First-principles data

At the SCAN+rVV10 level, a (100) film of NbPt (film thickness ~9 Å) shows a D(E) averaged from about 0.2 eV below to about 0.2 eV above E$_{F}$ of 0.950 states/eV per atom. At the HSE06 level, a neutral Pt-on-Sn antisite defect (9-fold site) in tetragonal BaPtSn$_{3}$ (I4mm, tetragonal) (25-atom host supercell, chemical potentials taken from the elemental phases) (remark: doubtful: it includes the strain energy of another functional's geometry) shows an E$_{f}$ of -0.2 eV. At the PET-MAD-S 1.6 (machine-learned potential) level, a Ga atom occupying a Cu lattice site in tetragonal FrCuF$_{3}$ (I4/mcm, tetragonal) (sublattice concentration 1/6) shows an energy of substitution of -3.7 eV. According to r2SCAN, neutral interstitial H in trigonal CaInVF$_{6}$ (P312, trigonal) (simulation box of 27 atoms) (remark: doubtful) has a computed maximum bandgap in the neighbourhood of the Fermi energy of 1.825 eV. At the HSE12 level, the (11-20) surface of LiNbO3-type LiReO$_{3}$ (slab thickness = 5.1 Å) (remark: doubtful) shows a computed lowest direct band-gap energy E$_{dir}$ of 0.598 eV. According to HSE06, a neutral Nb vacancy (site 3 of 6) in Nb14PtSn (Cmmm) (32-atom cell, from the pure elements) (remark: doubtful: it includes the strain energy of another functional's geometry) has an E$_{f}$ of 4.1 eV. According to PBEsol, the (11-20) surface of rhombohedral Ga$_{5}$PAs$_{3}$Sb (R3m, rhombohedral) (slab thickness = 6.1 Å) has a CBM depth below vacuum of 4.9 eV. At the PBEsol level, neutral interstitial H in orthorhombic HfZr$_{3}$N$_{2}$ (Cmmm, orthorhombic) (simulation box of 24 atoms) shows a D(E) averaged from about 0.4 eV below to about 0.4 eV above E$_{F}$ of 0.438 states/eV per atom. At the HSE06 level, a Ge atom occupying an In lattice site in rhombohedral BaAuZnIn (R3m, rhombohedral) (sublattice concentration 1/8) shows a D(E) averaged from about 0.4 eV below to about 0.4 eV above E$_{F}$ of 0.544 states/eV per atom. According to r2SCAN, tetragonal Cs$_{2}$GaH$_{4}$Cl (P4/mmm, tetragonal) has a cell volume per atom of 27 A^3/atom. At the PBEsol level, the (11-20) surface of hexagonal GaAl$_{5}$ (P-6m2, hexagonal) (slab thickness = 7.1 Å) shows a surface energy γ of 1.1 J/m². At the HSE06 level, tetragonal Sr$_{2}$MnO$_{3}$F (P4/nmm, tetragonal) (remark: not the ground state) shows a magnetic moment of 0.6 μ_B/atom. At the HSE06 level, a Nb atom occupying a vanadium lattice site (10-fold site) in orthorhombic VNi (Pnma, orthorhombic) (sublattice concentration 1/16) shows a D(E) averaged from about 0.4 eV below to about 0.4 eV above E$_{F}$ of 0.578 states/eV per atom. At the PBEsol level, the (101) surface of tetragonal Ba$_{5}$Sr$_{4}$Mg (P4/mmm, tetragonal) (slab thickness = 12.9 Å) shows a WF of 2.4 eV. At the BEEF-vdW level, neutral interstitial H in trigonal MoSTe (P3m1, trigonal) (simulation box of 36 atoms) (remark: doubtful: the moment doesn't fit the electron count, so bands are partly filled on this k-mesh) shows a total magnetic moment per cell of 0.832 μB and a maximum atom-resolved spin moment of 0.194 μB. At the HSE06 level, a C atom occupying a N lattice site (site 2 of 2) in CoSb2-type iridium pernitride (sublattice concentration 1/24) (remark: doubtful: it includes the strain energy of another functional's geometry) shows an energy of substitution of 1.2 eV. At the LDA level, a (100) film of K$_{2}$CdSiTe$_{4}$ (slab thickness of about 13 Å, indexed in the ordered cell, Te atoms nearest the surface replaced with Se) shows an IP of 5.3 eV. At the r2SCAN+rVV10 level, quadruple perovskite SrFe4Cu3O12 (Im-3) (remark: doubtful) shows a D(E) averaged from about 0.4 eV below to about 0.4 eV above E$_{F}$ of 0.239 states/eV per atom, a spin polarization near E$_{F}$ of 13.43 % and a maximum atom-resolved spin moment of 3.270 μB. When MoSe1.8Te0.2 (alloy, P63/mmc) is measured, the optical gap is 1.49 eV (1 layer, photoluminescence peak). At the r2SCAN+D3(BJ) level, a sheet of Mo5Se9Te (Cm) (2 layers) shows a computed bandgap of 1.2 eV. According to HSE06, cubic Rb$_{3}$BiS$_{4}$ (I-43m, cubic) has a hole conductivity effective mass (directional harmonic mean) of 2.169 m_0. At the r2SCAN level, a (110) film of Mg$_{8}$La (approx. thickness: 14 Å, orientation: {100} (parent cubic basis), substitution: Cd for outermost Mg) shows a WF of 3.8 eV. According to r2SCAN, the (10-10) surface of layered LiMoO2 (R-3m) (6.4 Å film) has an avg. NN distance r$_{NN}$ of 1.933 angstrom, a distance between the top and bottom atomic planes of the slab of 6.412 angstrom and a smallest interatomic separation of 1.736 angstrom. According to r2SCAN+rVV10, orthorhombic TaNiGe (Pnma, orthorhombic) has a cell volume per atom of 14 A^3/atom. According to r2SCAN+rVV10, a Cl atom occupying a S lattice site (site 2 of 5) in monoclinic Nb$_{2}$W$_{2}$S$_{5}$Se$_{3}$ (Pm, monoclinic) (sublattice concentration 1/10) has a D(E) averaged from about 0.4 eV below to about 0.4 eV above E$_{F}$ of 0.397 states/eV per atom.